Compound & Symmetry & System & Method & Remark & Highest phonon wavenumber at q = 0 (without LO–TO splitting) [cm⁻¹] & measured \\
\hline
CuAuSrGe$_{2}$ & I$\bar{4}$m2, no. 119 & - & HSE12 & without LO-TO splitting & 225 & - \\
ordered Ga$_{1.5}$Al$_{0.5}$NSb & Cmm2, no. 35 & on the lattice of Ga3AlN2As2 & GGA-PBEsol & without LO-TO splitting & 652 & - \\
BeCu2GeSe4 & I-42m & - & GGA-PBEsol & without LO-TO splitting & 503 & - \\
calcium hexafluorozirconate (CaZrF$_{6}$) & R$\bar{3}$, no. 148 & on the lattice of CaTiF6 & r²SCAN & without LO-TO splitting & 624 & unstrained CaZrF6 (Fm-3m): highest zone-centre phonon 637 cm⁻¹ (powder, 295 K, micro-Raman) \\
ordered Sn$_{0.125}$Ge$_{0.125}$Si$_{0.75}$ & Pm, no. 6 & +1.5% shear strain between [100] and [001] & GFN1-xTB (tight binding) & without LO-TO splitting & 469 & - \\
δ-Al$_{3}$Pd$_{2}$ & - & at 4.5 GPa & LDA & without LO-TO splitting & 363 & - \\
Nb2W2TiC5 & P3m1 & - & PET-OMat-S (machine-learned potential) & without LO-TO splitting & 709 & - \\
TlPbCsCl$_{6}$ & P312, no. 149 & +2% biaxial strain in the (11-20) plane & GGA-PBEsol & without LO-TO splitting & 234 & - \\
Sr2H3Br & P-3m1 & on the lattice of Ba2H3Br & r²SCAN & without LO-TO splitting & 830 & - \\
NiCu2 & C2/m & - & r²SCAN & without LO-TO splitting & 278 & - \\
NiCaC & P4$_{2}$/mmc, no. 131 & on the lattice of CaNiN & SevenNet-0 (machine-learned potential) & without LO-TO splitting & 993 & - \\
ScInAl2N4 & C2/m & - & PET-OMat-S (machine-learned potential) & without LO-TO splitting & 631 & - \\
In$_{4}$WHf & F$\bar{4}$3m, no. 216 & - & HSE & without LO-TO splitting & 290 & - \\
Hf2TiTe6 & P-3m1 & +2% biaxial strain in the (0001) plane & rVV10 & without LO-TO splitting & 219 & - \\
K2S2O5 & P21/m & -0.75% biaxial strain in the (001) plane & HSE & without LO-TO splitting & 1219 & - \\
ThLi$_{2}$K$_{2}$O$_{4}$ & C2/m, no. 12 & -2.25% biaxial strain in the (001) plane, other dimensions held & r²SCAN & without LO-TO splitting & 579 & - \\
PbCs$_{2}$Cl$_{2}$At$_{2}$ & I4/mmm, no. 139 & +2% uniaxial strain along [110] & GGA-PBEsol & without LO-TO splitting & 125 & - \\
MgTiPdIn & P4mm & - & GGA-PBEsol & without LO-TO splitting & 253 & - \\
CrVO4-type indium vanadate & - & +1.5% biaxial strain in the (100) plane & r²SCAN & without LO-TO splitting & 940 & unstrained InVO4 (Cmcm): highest zone-centre phonon 918 cm⁻¹ (Raman) \\
AlPd2 & I4/mmm & - & GGA-PBEsol & without LO-TO splitting & 315 & - \\
zinc lithium vanadium oxide ZnLiVO4 & Cmcm & at 5 GPa & GGA-PBEsol & without LO-TO splitting & 896 & - \\
ordered Sn$_{0.5}$Ge$_{0.25}$Si$_{0.25}$ & C2, no. 5 & -1.2% uniaxial strain along [100] & GFN1-xTB (tight binding) & without LO-TO splitting & 461 & - \\
InAl2PAs2 & P3m1 & -1% uniaxial strain along [0001] & r²SCAN & without LO-TO splitting & 428 & - \\
Zr$_{3}$HfC & Pm$\bar{3}$m, no. 221 & - & GGA-PBEsol & without LO-TO splitting & 515 & - \\